Calculated properties

compound, space group, system, method, remark, result, expt.
Al₃GaAs₄, "Amm2, #38", +3% axial strain in the [100] direction, DFT (PBEsol), -, first-shell Ga bond distance (max.) 2.484 Å; ⟨ε⊥⟩ -0.765 %, -
stannite-type FeCu₂GeS₄, -, +1.6% axial strain in the [001] direction, DFT (PBE), not the ground state, ⟨ε⊥⟩ -0.556 %, -
NiSi₂, "Fm3̄m, #225", +1% axial strain in the [111] direction, DFT (PBE), without LO-TO splitting, highest Γ-point phonon frequency 313 cm⁻¹, -
antifluorite Rb₂Te, -, -, r²SCAN+rVV10, -, cell volume per atom 51.0 Å³ per atom, -
B₃N₂P, "Cm, #8", -, DFT (PBEsol), -, calculated Eg^dir 1.545 eV, -
Pd₂Co₃Fe₅, "P4/mmm, #123", -, WC, doubtful: it includes the strain energy of another functional's geometry, formation energy per atom -0.01 eV atom⁻¹, -
cubic InAs, "F4̄3m, #216", (110) in-plane biaxial strain of +2.25%, GFN1-xTB (tight binding), -, wavenumber of the lowest-lying optical phonon at the Brillouin zone centre (negative if imaginary) 216.0 cm⁻¹, -
AlGaAs₂, "C222, #21", (010) in-plane biaxial strain of +1.5%, GFN1-xTB (tight binding), -, cell volume per atom 23.1 Å³ per atom, -
CrTi₂Li₂O₇, "P2₁/m, #11", -, DFT (r2SCAN), -, magnetic moment 0.17 μB per atom, -
FeBi₂ScO₆, "R3, #146", -1.5% axial strain in the [0001] direction, DFT (PBEsol), not the ground state, maximum spin magnetic moment on a single atom 3.682 μB; strain energy Es 1.087 meV atom⁻¹; longitudinal stress in uniaxial tension (+) or compression (−) -1.777 GPa, -
NaBi, P4/mmm, -, SCAN, -, formation energy per atom -0.37 eV atom⁻¹, formation enthalpy = -15.6 kcal/mol (298 K)
TiHfSrBaO₆, "F4̄3m, #216", -, DFT (PBEsol), -, calculated Eg^dir 2.467 eV, -
Co₃VN, "Pm3̄m, #221", "+1.5% biaxial strain parallel to (001), zero out-of-plane strain", DFT (PBEsol), -, magnetic moment 0.96 μB per atom, -
NbCo2Al, P4/mmm, -, DFT (PBE), -, formation energy per atom -0.36 eV atom⁻¹, -
NiCo₃Ru, "R3m, #160", cell parameters taken from FeCo₃Ni, r²SCAN+rVV10, -, magnetic moment 1.25 μB per atom, -
RuBiO₃, "R3c, #161", (0001) in-plane biaxial strain of +0.5%, DFT (PBE), -, εzz (z normal to the (0001) plane) -0.662 %, -
Zn2SnGeO6, R3, -3% biaxial strain in the (10-10) plane, rigid-ion Morse (force field), -, strain energy Es 23.97 meV atom⁻¹; average of the two in-plane principal stresses (tension taken as positive) -12.89 GPa, -
AgPd3Zn4, R-3m, at 4 GPa, PET-OMat-S (machine-learned potential), -, cell volume per atom 14.8 Å³ per atom, -
Ni₂PtPd, "P2/m, #10", cell parameters taken from CoPtNi₂, LDA (VWN), -, calculated energy band gap 0.00 eV, -
Zn₄MgO₅, "R3m, #160", -, DFT (PBE), -, a-axis length 3.272 Å; unit cell dimension c 39.96 Å; density 4.918 g/cc; mean distance to the closest neighbouring atom 1.999 Å, -
cubic perovskite AlYO₃, -, -, DFT (PBEsol), -, calculated Eg^dir 3.431 eV, -
Al₃In, "P6̄m2, #187", cell parameters taken from CdAl₃, DFT (PBEsol), -, wavenumber of the lowest-lying optical phonon at the Brillouin zone centre (negative if imaginary) 44.63 cm⁻¹, -
PdSe, "P6₃/mmc, #194", +1% axial strain in the [0001] direction, DFT (PBE), -, Fermi velocity averaged over the Fermi surface 4.354 10⁵ m/s; strain energy Es 0.541 meV atom⁻¹; longitudinal stress in uniaxial tension (+) or compression (−) 0.912 GPa, -
Co₃Fe₃Si₂, "R3m, #160", -, WC, -, magnetic moment 1.27 μB per atom, "Fe1.5Co1.5Si (alloy, Fm-3m): saturation moment per atom = 1.405 μB (1.8 K, SQUID magnetometry)"
39R-SiC, R3m, -, DFT (PBE), -, calculated Eg^dir 2.957 eV, "SiC (3C, F-43m): smallest direct gap = 6.0 eV (298 K)"
Sc3InGa2N6, P3m1, -, r²SCAN+rVV10+SOC, -, cell volume per atom 10.8 Å³ per atom, -
InAlO3, R32, -, DFT (PBE), -, calculated energy band gap 2.32 eV, -
Zr2MoRu3Si3, Amm2, -, DFT (r2SCAN), -, cell volume per atom 15.2 Å³ per atom, -
monoclinic Nb6C5, C2/m, +1.2% biaxial strain in the (001) plane, DFT (PBEsol), -, a-axis length 5.506 Å; cell parameter along the b axis 9.515 Å; unit cell dimension c 5.400 Å; density 7.714 g/cc; mean distance to the closest neighbouring atom 2.136 Å; shortest bond length from C to its first coordination sphere 2.102 Å, "Nb6C5 (C2/m): a = 5.447, b = 9.435, c = 5.447 Å (diffraction, on the paper's own axes)"
ZnHg₂PbTe₄, "Pmm2, #25", -, DFT (PBE), -, cell volume per atom 38.0 Å³ per atom, -
YGa₄InN₆, "P3m1, #156", -, DFT (PBEsol), -, cell volume per atom 13.0 Å³ per atom, -
SnSiO₄, "P6₃mc, #186", -, HSE06@PBE, -, calculated Eg^dir 4.904 eV, -